- Ga2B2N3Sb (R3m): HSEsol volume 11 Å³ per atom
- Cu3Mo (Pm-3m): hybrid DFT (HSE06) (remark: not the ground state; doubtful) volume 14 Å³ per atom
- Au2MgF8 (C2/m): r2SCAN+rVV10+SOC volume 13 Å³ per atom [measured: Au2MgF8 (P21/c): volume = 14.02 Å³/atom (diffraction)]
- BC8 silicon, biaxially strained by -1% in the (001) plane: DFT-PBEsol volume 18 Å³ per atom [measured: unstrained Si (Ia-3): volume = 18.26 Å³/atom (diffraction)]
- Ag2CuSr3As3 (R32): r2SCAN+D3(BJ) volume 24 Å³ per atom
- half-Heusler PtTiGe (F-43m), biaxially strained by +1.5% in the (110) plane: DFT (r2SCAN) volume 18 Å³ per atom
- GaMgIr2 (Fm-3m): DFT (r2SCAN) volume 14 Å³ per atom
- ScCo2Sn (Fm-3m), at 10 GPa: PET-OMat-S (machine-learned potential) volume 14 Å³ per atom [measured: ScCo2Sn (Fm-3m) at ambient pressure: volume = 14.81 Å³/atom (diffraction)]
- HfAu3NaTe4 (P-43m): MS1 volume 30 Å³ per atom
- LaLuZrGa2 (I-4m2), at 4 GPa: r2SCAN+SOC volume 24 Å³ per atom
- GaPt2Ag (I4/mmm): DFT-PBEsol volume 15 Å³ per atom
- V3In (Pm-3n): DFT (r2SCAN) volume 15 Å³ per atom
- Zn5MgSe2Te4 (P3m1): PET-OMAD-S (machine-learned potential) volume 27 Å³ per atom
- Cd4MnSe2Te3 (Imm2): DFT (r2SCAN) (remark: not the ground state) volume 32 Å³ per atom
- Al2Ga5P3Sb4 (R3m), biaxially strained by +3% in the (0001) plane: HSE12s+SOC volume 26 Å³ per atom
- Au6MgAl (Fm-3m): mBEEF volume 16 Å³ per atom
- Hg4Se3Te (Pmm2): Stillinger-Weber (force field) volume 29 Å³ per atom
- CeNiAs (P63/mmc): OFR2 volume 19 Å³ per atom
- GaPd (P2_13): DFT (r2SCAN) volume 15 Å³ per atom [measured: volume = 14.68 Å³/atom (295 K, diffraction)]
- TiMoCAs (P-6m2): DFT (r2SCAN) volume 13 Å³ per atom
- CoI3 (R-3), at a pressure of 6 GPa: vdW-DF-cx volume 26 Å³ per atom
- Ga2InAsSb2 (Imm2): DFT (r2SCAN) volume 29 Å³ per atom
- PtCoMg2Sb2 (P-4m2): HISS volume 19 Å³ per atom
- Sc5C (R-3m): hybrid DFT (HSE06) volume 22 Å³ per atom